LDA predicts that NiCu3 in Pm-3m (at the lattice parameters of NiPt3) (remark: without LO-TO splitting) has a top zone-centre optical mode of 125 cm⁻¹.
r2SCAN+D3(BJ) predicts that Sr3CaTa2O9 in P-3m1 has a formation energy per atom of -3.33 eV/atom.
r2SCAN+SOC predicts that Ba2ZnIn3 in Cm has a formation energy per atom of -0.55 eV/atom.
GGA-PBEsol predicts that Ag2Cu2TiS4 in I-42m (remark: doubtful) has an effective mass of electrons of 0.87 m_e.
DD-PBE0 gives Rb2AuH in R-3m a computed E_g (direct) of 3.739 eV.
GGA-PBEsol predicts that ZrPtZnIn in F-43m (remark: without LO-TO splitting) has a top zone-centre optical mode of 173 cm⁻¹.
Stillinger-Weber (force field) predicts that Cd2ZnTe3 in Imm2 has a mean atomic volume of 32.0 Å3/atom.
HISS gives MoRu2Zn in Fm-3m (at 10 gigapascals) a computed VBM–CBM gap of 0.00 eV.
GGA-PBEsol predicts that BaMgAg2Au in Imm2 has a formation energy per atom of -0.35 eV/atom.
r2SCAN+SOC predicts that ZrTa3Zn2 in Fmm2 has a DOS within ~0.2 eV of E_F of 0.773 states/eV per atom.
GGA-PBEsol predicts that Na2PbCdCl6 in R3 has a bulk modulus B_0 of 28 GPa.
Experimentally, WS2 (R3m) has a volume of 17.74 Å³/atom (diffraction). GFN1-xTB (tight binding) predicts that rhombohedral tungsten disulfide (remark: doubtful: it relaxed to a cell whose proportions differ from the given one's by over 8%) has a mean atomic volume of 16.9 Å3/atom.
BLYP predicts that LaRu2RhB2 in Cmmm has a mean atomic volume of 14.4 Å3/atom.
r²SCAN gives SiGe5 in P63mc a hole effective mass (harmonic mean over directions) of 0.088 m_e.
MACE-MPA-0 (machine-learned potential) gives WMo2Cr in F-43m (-1.5% (001) biaxial strain) a mean atomic volume of 14.5 Å3/atom.
OFR2 predicts that ScZrInGa in P4mm (remark: doubtful) has an average Fermi velocity of 2.559 10⁵ m/s.
MACE-MPA-0 (machine-learned potential) gives Ta2WSiC4 in P3m1 a single-crystal elastic constant C44 of 45.44 GPa, a Poisson's ratio (Voigt–Reuss–Hill average) of 0.375, a v_L (polycrystal) of 5.150 km s⁻¹, an isotropic aggregate V_S of 2.303 km s⁻¹ and a Debye temperature derived from elastic moduli of 330.7 K.
r2SCAN-L gives MoPtAl2 in P4/mmm (-3% (001) biaxial strain) a mean atomic volume of 14.5 Å3/atom.
r2SCAN+rVV10 predicts that YFe2P2 in I4/mmm has a formation energy per atom of -0.93 eV/atom.
DSH predicts that In2ScAl2N5 in R3m has a computed E_g (direct) of 2.551 eV.
rVV10 predicts that Hf2NbS3Te3 in P3m1 has a mean atomic volume of 25.6 Å3/atom.
PBEsol+D3 predicts that Zn3In2Se6 in R3 has a hole effective mass (harmonic mean over directions) of 0.302 m_e.
r2SCAN+D3(BJ) gives Al2B in P63/mmc (on the lattice of Al2C) an average distance from each atom to its closest neighbor of 2.088 Å and a mean distance between the boron site and the 6 closest atoms of 2.088 Å.
r2SCAN+D3(BJ)-ATM gives CsNaSeF6 in P312 (+1% (0001) biaxial strain) a ⟨ε_∞⟩ of 2.073, a directionally averaged long-wavelength refractive index of 1.440 and an optical birefringence (extraordinary minus ordinary) of -0.006.